Computed values

PBEsol run on CsKAgTlCl6 (P4/nmm, #129) finished: volume = 28.3 A^3/atom
AM05 run on VCl (Fm-3m) (remark: not the ground state) finished: volume = 16.9 A^3/atom
MACE-MPA-0 (machine-learned potential) run on Pb2HfTaO6 (lead hafnium tantalum oxide) (P4/mmm, #123) finished: volume = 14.0 A^3/atom
PET-OMat-S (machine-learned potential) run on CsLaSn2S6 (cesium lanthanum tin sulfide) (P4/mmm, #123) finished: isotropic shear modulus μ (Hill approximation) = 23.08 GPa, VRH Young's modulus = 60.58 GPa, elastic stiffness c11 = 79.59 GPa, elastic stiffness c12 = 51.18 GPa, elastic stiffness c13 = 28.44 GPa, elastic stiffness c33 = 109.7 GPa
HSE06 run on Pb2Se2VO8Cl (P21, #4), at a pressure of 2 GPa finished: calculated Eg^dir = 2.361 eV
PET-OMat-S (machine-learned potential) run on tin (Fm-3m, #225) finished: volume = 28.0 A^3/atom [experimental value: Sn (I41/amd): volume = 27.05 Å³/atom (diffraction)]
GFN1-xTB (tight binding) run on SnGe (tin germanide) (R3m, #160), -0.8% biaxial strain parallel to (0001) finished: volume = 28.3 A^3/atom
PBE+D3(BJ) run on SnPtS2Se2 (Pm) finished: formation energy per atom = -0.41 eV per atom
PBEsol run on InScO3 (R3c), at 10 GPa finished: a = 5.342 angstrom, lattice parameter c = 14.05 angstrom, density = 5.961 g/cc, nearest-neighbor distance averaged over all atoms = 2.040 angstrom, min. Sc–1NN distance = 2.027 angstrom, longest center-to-vertex distance in the Sc coordination polyhedron = 2.154 angstrom
PBEsol run on TaW (Cmmm), +2.4% biaxial strain in the (001) plane, other dimensions held (remark: without LO-TO splitting) finished: top zone-centre optical mode = 178 1/cm
PBE+U run on Sm2VFeO6 (P21/c) finished: a = 5.426 angstrom, b-axis length = 5.710 angstrom, lattice parameter c = 9.469 angstrom, interaxial angle β in the conventional cell = 124.8 degrees
GFN1-xTB (tight binding) run on W4S7Se (P3m1, #156) finished: volume = 17.3 A^3/atom
PBE run on SnSi5Ge6 (C2, #5), -1% biaxial strain parallel to (010) finished: calculated Eg = 0.43 eV
LDA run on SnSi2O6 (C222), -1% uniaxial strain along [010] finished: a = 5.160 angstrom, b-axis length = 9.336 angstrom, lattice parameter c = 5.851 angstrom, density = 3.192 g/cc, nearest-neighbor distance averaged over all atoms = 1.635 angstrom, min. O–1NN distance = 1.596 angstrom
r2SCAN run on half-Heusler NbFeBi (F-43m) finished: B0 = 159 GPa
MACE-MPA-0 (machine-learned potential) run on CaPb2Zr3O9 (calcium lead zirconium oxide) (Amm2, #38), +1% [010] uniaxial strain finished: E_strain = 0.785 meV per atom, uniaxial stress σ (positive in tension) = 1.668 GPa
PET-OMat-S (machine-learned potential) run on HfTiN2 (P4/mmm), +3% biaxial strain in the (001) plane, other dimensions held (remark: without LO-TO splitting) finished: top zone-centre optical mode = 514 1/cm
HSE06 run on ZrSiC2 (P63mc, #186), ε_biax = +3% in the (0001) plane, all other strains zero finished: calculated Eg = 1.66 eV
r2SCAN run on Cd5PbSe6 (cadmium lead selenide) (P-3m1, #164) finished: calculated Eg = 0.00 eV
PET-OMat-S (machine-learned potential) run on Ga6N5P (P3m1, #156) finished: lowest q = 0 optical phonon frequency ν_opt (minus sign if imaginary) = 60.98 1/cm
PBE+D3(BJ) run on KLiH2O2 (C2, #5) (remark: without LO-TO splitting) finished: top zone-centre optical mode = 3700 1/cm
PBE0 run on BST50 (P4mm, #99) finished: calculated Eg = 4.02 eV [experimental value: Ba0.5Sr0.5TiO3 (alloy, Pm-3m): optical gap = 3.96 eV (film)]
r2SCAN run on Li8VO6 (lithium vanadium oxide) (R-3, #148), +2.25% biaxial strain parallel to (0001) finished: magnetization M = 0.07 μB/atom
HSE06 run on Pb2ZnSeTe2 (P3m1, #156) finished: calculated Eg = 0.95 eV
PET-OMat-S (machine-learned potential) run on CdHgSTe (P3m1, #156), -2% biaxial strain parallel to (0001) (remark: without LO-TO splitting) finished: top zone-centre optical mode = 245 1/cm
PBEsol run on SrMgOS (R3m, #160) finished: electron effective mass = 0.30 m_e
LDA run on Mo6InAs (molybdenum indium arsenide) (Pm-3, #200) finished: density of states within about 0.2 eV of the Fermi energy = 0.527 states/eV per atom
PBEsol run on ferroelectric lithium niobate, +1.6% biaxial strain parallel to (10-10) finished: lattice parameter c = 14.04 angstrom, density = 4.572 g/cc, nearest-neighbor distance averaged over all atoms = 1.918 angstrom, min. O–1NN distance = 1.873 angstrom, longest center-to-vertex distance in the O coordination polyhedron = 2.284 angstrom, strain along the (10-10) plane normal = -0.989 % [experimental value: unstrained LiNbO3 (R3c): density = 4700 kg/m³ (single crystal, trigonal 3m); unstrained LiNbO3 (ferroelectric R3c): a = 5.143, c = 13.844 Å (hexagonal setting, XRD)]
LAK run on SnCSi6 (R3m, #160) (remark: doubtful) finished: density of states within about 0.2 eV of the Fermi energy = 0.033 states/eV per atom
PBE run on ZnHfSb2 (zinc hafnium antimonide) (R3m, #160) finished: density = 6.294 g/cc, nearest-neighbor distance averaged over all atoms = 2.729 angstrom, a = 4.518 angstrom, lattice parameter c = 21.82 angstrom, avg. NN distance at the Hf site (4 neighbors) = 2.819 angstrom
LDA run on Mo7CrN8 (Cm) (remark: doubtful: it includes the strain energy of another functional's geometry) finished: formation energy per atom = -0.83 eV per atom
MACE-MPA-0 (machine-learned potential) run on MoRu intermetallic (P-6m2, #187), +1% [11-20] uniaxial strain finished: volume = 14.9 A^3/atom